Computed values

At the DD-RSH-CAM level, the neutral point defect Nb_i in triclinic Mg2Nb2O7 in P-1 (44-atom host supercell) shows a calculated largest energy gap near the Fermi level of 3.064 eV, a calculated HOMO-LUMO energy gap ΔE_HL of 2.749 eV, a total magnetization of the cell of 1 μ_B and a maximum local spin moment of 0.605 μ_B. At the HISS level, the point defect Rh_Cu in 2H-copper aluminum dioxide in P63/mmc (12.5% Rh-doped) (remark: doubtful) shows a calculated largest energy gap near the Fermi level of 1.416 eV. According to hybrid DFT (HSE06), the point defect Sb_P (site 6 of 8) in orthorhombic BaP10 in Cmc21 (1-in-60 replacement) has a calculated largest energy gap near the Fermi level of 1.787 eV and a calculated HOMO-LUMO energy gap ΔE_HL of 1.787 eV. At the DFT (r2SCAN) level, the point defect Sn_Sc in rhombohedral Mg2ScBiO6 in R3 (1-in-7 replacement) shows a calculated largest energy gap near the Fermi level of 2.223 eV and a calculated HOMO-LUMO energy gap ΔE_HL of 0.000 eV. At the HSE06+D3(BJ) level, the point defect Te_Ag in monoclinic AgNCO in P21/m (1-in-8 replacement) shows a calculated largest energy gap near the Fermi level of 2.243 eV, a calculated HOMO-LUMO energy gap ΔE_HL of 1.034 eV, a total magnetization of the cell of 1 μ_B and a maximum local spin moment of 0.329 μ_B. At the hybrid DFT (HSE06) level, a 2D form of In4Se3S shows a calculated largest energy gap near the Fermi level of 2.381 eV and a calculated HOMO-LUMO energy gap ΔE_HL of 2.381 eV. Experiment gives GaS (P63/mmc) a band gap of 2.5 eV. At the DD-RSH-CAM level, β-gallium monosulfide in P63/mmc shows a calculated largest energy gap near the Fermi level of 2.621 eV and a calculated HOMO-LUMO energy gap ΔE_HL of 2.621 eV. In the lab, Ba2BiNbO6 (double perovskite, R-3) shows a band gap of 2.8 eV (film, 300 K, UV-vis-NIR absorption). According to DFT (r2SCAN), the point defect Ca_Ba (site 2 of 2) in monoclinic Ba2BiNbO6 in C2/c (1-in-8 replacement) has a calculated largest energy gap near the Fermi level of 2.786 eV and a calculated HOMO-LUMO energy gap ΔE_HL of 2.786 eV. At the DD-r2SCANH level, Nb substituting for Ta in TaCoSi in F-43m (1 in 8) shows a calculated largest energy gap near the Fermi level of 1.714 eV and a calculated HOMO-LUMO energy gap ΔE_HL of 1.714 eV. In experiments on undoped HfO2 (phase not stated), the band gap is 5.55 eV. At the HLE16 level, the point defect Pb_Hf in orthorhombic HfO2 (hafnium(IV) oxide) in Pca21 (1-in-8 replacement) shows a calculated largest energy gap near the Fermi level of 2.298 eV and a calculated HOMO-LUMO energy gap ΔE_HL of 2.298 eV. At the hybrid DFT (HSE06) level, the point defect Bi_Se in tetragonal MgCdSe2 in P-4m2 (1-in-16 replacement) (remark: doubtful) shows a calculated largest energy gap near the Fermi level of 0.870 eV. As measured, undoped SiC (21R, R3m) has a band gap of 2.86 eV (4.2 K, indirect, exciton gap (exciton binding energy not added)). According to hybrid DFT (HSE06), the point defect Br_C (site 1 of 7) in 21R-carborundum (3.57% Br-doped) has a calculated largest energy gap near the Fermi level of 1.297 eV and a calculated HOMO-LUMO energy gap ΔE_HL of 0.000 eV. Experimentally, undoped Hf3N4 (I-43d) has a band gap of 2.05 eV (soft X-ray absorption and emission spectroscopy). At the hybrid DFT (HSE06) level, Pd substituting for Hf in cubic Hf3N4 in I-43d (16.7% Pd) (remark: doubtful) shows a calculated largest energy gap near the Fermi level of 0.781 eV. According to hybrid DFT (HSE06), tetragonal ZrTiPt2Si2 in P-4m2 has a calculated largest energy gap near the Fermi level of 1.756 eV and a calculated HOMO-LUMO energy gap ΔE_HL of 1.756 eV. According to BLYP, the point defect Cl_O (site 2 of 7) in orthorhombic Mg4Zn3O7 in Imm2 (7.14% Cl-doped) has a calculated largest energy gap near the Fermi level of 1.567 eV and a calculated HOMO-LUMO energy gap ΔE_HL of 0.000 eV. At the hybrid DFT (HSE06) level, the neutral point defect Ta_i in monoclinic LuTaO4 (lutetium orthotantalate) in P21/c (48-atom host supercell) shows a calculated largest energy gap near the Fermi level of 2.732 eV, a calculated HOMO-LUMO energy gap ΔE_HL of 0.927 eV, a total magnetization of the cell of 1 μ_B and a maximum local spin moment of 0.215 μ_B. At the HISS level, the neutral point defect V_Rb in rhombohedral Cs3Rb2AuBi2 in R-3m (32-atom host supercell) shows a calculated largest energy gap near the Fermi level of 0.930 eV, a total magnetization of the cell of 1 μ_B and a maximum local spin moment of 0.067 μ_B. According to hybrid DFT (HSE06), Cu substituting for Cd in Mg2CdZnTe4 in I-42m (1 in 4) has a calculated largest energy gap near the Fermi level of 2.285 eV and a calculated HOMO-LUMO energy gap ΔE_HL of 0.000 eV. According to GW (G0W0 from r2SCAN), the neutral point defect V_O (next to 1 Cd, 1 Mg and 2 Zn) in trigonal MgCdZn4O6 in P3 (36-atom host supercell) has a calculated largest energy gap near the Fermi level of 2.952 eV and a calculated HOMO-LUMO energy gap ΔE_HL of 2.952 eV. According to DFT-LDA, the point defect Al_Ga (site 3 of 4) in hexagonal Ga4SeS3 in P-6m2 (1-in-32 replacement) has a calculated largest energy gap near the Fermi level of 1.261 eV and a calculated HOMO-LUMO energy gap ΔE_HL of 1.261 eV. At the MS1 level, a neutral Sn vacancy (site 1 of 2) in Pb3TiSn2O9 in P3m1 (30-atom cell) (remark: doubtful: the moment doesn't fit the electron count, so bands are partly filled on this k-mesh) shows a calculated largest energy gap near the Fermi level of 1.288 eV and a calculated HOMO-LUMO energy gap ΔE_HL of 0.000 eV. At the DD-r2SCANH level, the point defect Sb_Se (next to 2 Mg and 2 Zn) in monoclinic Mg3Zn3S4Se2 in Cm (1-in-6 replacement) shows a calculated largest energy gap near the Fermi level of 2.045 eV, a calculated HOMO-LUMO energy gap ΔE_HL of 2.045 eV, a total magnetization of the cell of 1 μ_B and a maximum local spin moment of 0.506 μ_B. According to HISS, tetragonal In4AlAs5 in I-4 has a calculated largest energy gap near the Fermi level of 1.351 eV and a calculated HOMO-LUMO energy gap ΔE_HL of 1.351 eV. At the DSH level, the neutral point defect Mg_i in orthorhombic MgCd2SnO4 in Amm2 (32-atom host supercell) (remark: doubtful: a label or description may not fit the structure that was computed) shows a calculated largest energy gap near the Fermi level of 0.581 eV. At the HSE12 level, the point defect Au_Cu in tetragonal CaCu2O4 in I41/a (1-in-8 replacement) shows a calculated largest energy gap near the Fermi level of 2.578 eV and a calculated HOMO-LUMO energy gap ΔE_HL of 2.578 eV. According to hybrid DFT (HSE06), the neutral point defect V_Al in monoclinic InAlSe2 in Cc (32-atom host supercell) has a calculated largest energy gap near the Fermi level of 1.101 eV and a calculated HOMO-LUMO energy gap ΔE_HL of 0.000 eV. At the hybrid DFT (HSE06) level, Cu substituting for Pb (7-fold site) in Pb2STe in R3m (1 in 14) shows a calculated largest energy gap near the Fermi level of 1.549 eV and a calculated HOMO-LUMO energy gap ΔE_HL of 0.000 eV. At the DFT (PBEsol) level, trigonal Zn3SSe2 in P31m shows a calculated largest energy gap near the Fermi level of 1.446 eV and a calculated HOMO-LUMO energy gap ΔE_HL of 1.446 eV. According to HSE06+D3(BJ), the neutral point defect V_S (site 3 of 6) in trigonal Hf3ZrS6Se2 in P3m1 (48-atom host supercell) (remark: doubtful: a hybrid seldom loses a moment, so this one has probably kept a false state from its start) has a calculated largest energy gap near the Fermi level of 0.976 eV, a calculated HOMO-LUMO energy gap ΔE_HL of 0.000 eV, a total magnetization of the cell of 0.000 μ_B and a maximum local spin moment of 0.042 μ_B. According to r2SCAN+SOC, a 2D form of NbOBr2 (niobium oxydibromide) has a calculated largest energy gap near the Fermi level of 1.219 eV and a calculated HOMO-LUMO energy gap ΔE_HL of 1.219 eV. According to r2SCAN+D4, monoclinic In7GaSe7S in Pm has a calculated largest energy gap near the Fermi level of 0.912 eV and a calculated HOMO-LUMO energy gap ΔE_HL of 0.912 eV. As measured, undoped CrSbSe3 (Pnma) has a band gap of 0.7 eV (polycrystal, resistivity against temperature). At the DFT-LDA level, the point defect Hg_Sb in orthorhombic CrSbSe3 (chromium antimony triselenide) in Pnma (1-in-8 replacement) shows a calculated largest energy gap near the Fermi level of 0.422 eV and a calculated HOMO-LUMO energy gap ΔE_HL of 0.000 eV.